First-principles data

When In$_{5}$AlN$_{6}$ in Cm, monoclinic is calculated with HSE06@PBE, the computed lowest direct bandgap is 1.098 eV.
When MgSe in P63mc (+3.6% shear strain between [11-20] and [1-100]) is calculated with HSE06@PBE, the computed lowest direct bandgap is 3.385 eV. When unstrained MgSe (zinc blende, F-43m) is measured, the band gap is 4.05 eV (300 K).
We ran PBE+rVV10L on TiSn$_{2}$S$_{6}$ in P-3m1, trigonal (constrained to the TiSn$_{2}$Se$_{6}$ lattice) and found that its computed lowest direct bandgap is 0.632 eV.
When CsPbF$_{3}$ (caesium lead fluoride) in Amm2, orthorhombic is calculated with LDA, the computed lowest direct bandgap is 2.929 eV.
We ran GGA-PBE on Hf$_{2}$SnGeO$_{8}$ in Cmmm, orthorhombic (+1% biaxial strain parallel to (001), zero out-of-plane strain) and found that its computed lowest direct bandgap is 1.727 eV.
When ScAlN2 in R-3m is calculated with HSE06, the computed lowest direct bandgap is 3.932 eV.
When HfZrSi$_{2}$O$_{8}$ in I-4m2, tetragonal ((001) plane strained biaxially by -4.5%) is calculated with HSE06@PBE, the computed lowest direct bandgap is 7.763 eV.
We ran PBE0@PBE on MgZnO2 in P3m1 and found that its computed lowest direct bandgap is 4.136 eV. Experiment gives MgZnO2 (alloy, P63mc) a band gap of 4.5 eV (film).
We ran GW (G0W0 from PBEsol) on GaAlPSb in Pmm2, orthorhombic (remark: doubtful: the step to a band edge, which was taken from another method's bands, may not hold here) and found that its computed lowest direct bandgap is 0.884 eV.
When a nanosheet of GeSe (germanium(II) selenide) (constrained to the GeS lattice) is calculated with HSE06@PBE, the computed lowest direct bandgap is 1.058 eV.
We ran r2SCAN+D3(BJ) on Sn4S5Se3 in Cm (Cm order with 54% unlike pairs) and found that its computed lowest direct bandgap is 1.195 eV. As measured, SnS1.25Se0.75 (alloy, P-3m1) has an optical gap of 1.71 eV (300 K, piezoreflectance).
We ran HSEsol on BaSrZr$_{2}$O$_{6}$ in Amm2, orthorhombic and found that its computed lowest direct bandgap is 5.103 eV.
When NaLuHf2O6 in Pmm2 is calculated with HSE06@PBE, the computed lowest direct bandgap is 5.178 eV.
When Zr2HfGeO8 in Cm (on the lattice of Zr2TiGeO8) is calculated with HSE06, the computed lowest direct bandgap is 5.893 eV.
We ran PBEsol+D3 on Al$_{2}$AsSb in P3m1, trigonal and found that its computed lowest direct bandgap is 0.428 eV.
When Pb$_{2}$ZrSnO$_{6}$ in P4/mmm, tetragonal is calculated with HSE06@PBE, the computed lowest direct bandgap is 3.570 eV.